formula	space group	functional	ΔH_f [eV atom⁻¹]	experimental value
BiO₈Sb₃	C2	r2SCAN+rVV10	-1.6	-
quadruple perovskite YCu3Fe4O12	Im-3	r2SCAN+U	-1.6	-
Ca2MgWO6	P21/c	DFT (PBE)	-2.8	-
chalcopyrite BeP₂Si	-	hybrid DFT (HSE06)	-0.5	-
IInLi₂O₆	R3	DFT (PBE)	-1.2	-
LaWN3	R3c	r2SCANh	-1.2	-
CsCl-type BaS	-	r2SCAN+rVV10	-2.3	BaS (Fm-3m): formation enthalpy = -460 kJ/mol, or -2.384 eV/atom (298 K, tabulated standard enthalpy)
ZnAs2O4	P42/mbc	DFT (r2SCAN)	-1.4	-
TiTa2C2	R-3m	r2SCAN+rVV10	-0.9	-
VIr3	I4/mmm	DFT (PBE)	-0.4	-
CuNi4O8	Cm	r2SCAN+U	-0.8	-
GdScAl2	P4/mmm	DFT (r2SCAN)	-0.4	-
CoTcO3	R-3	r2SCAN+U	-1.5	-
La₂Rh₃Sn₅	Ibam	DFT (r2SCAN)	-0.8	-
La5Pt2Bi	I4/mcm	DFT (PBE)	-0.9	-
Rh₃S₁₂Sc₅	P-1	DFT (r2SCAN)	-1.6	-
MoO₆W	R3m	DFT (r2SCAN)	-2.2	-
AgSe3S6	C2	DFT (PBE)	0.0	-
Pt₂SrY	Cmcm	DFT (PBE)	-1.0	-
FeLuO₃	R3c	r2SCAN+U	-2.8	-
Au₄Hg₂S₃Se	P2₁	r2SCAN+rVV10	-0.1	-
O₇P₂Th	R-3m	DFT (r2SCAN)	-3.0	-
BaS₂Zn	Pnma	r2SCAN+rVV10	-1.7	-
ErO₄VYb	P-42₁m	r2SCAN+U	-3.3	-
BeCaSi	P-6m2	DFT (r2SCAN)	-0.4	-
BeLiN₅Si₃	P2₁	DFT (PBE)	-1.1	-
Cl₇CsNa₂Pb₂	I4/mmm	DFT (r2SCAN)	-1.8	-
FeGa2CrO6	Pc	r2SCAN+U	-2.1	-
Co2GeO4	Fd-3m	r2SCAN+U	-1.6	-
RaB2O3F2	P31m	hybrid DFT (HSE06)	-3.0	-
CuNiRhSn	F-43m	DFT (r2SCAN)	-0.2	-
LaRh₂Zn₂	P4/nmm	DFT (r2SCAN)	-0.6	-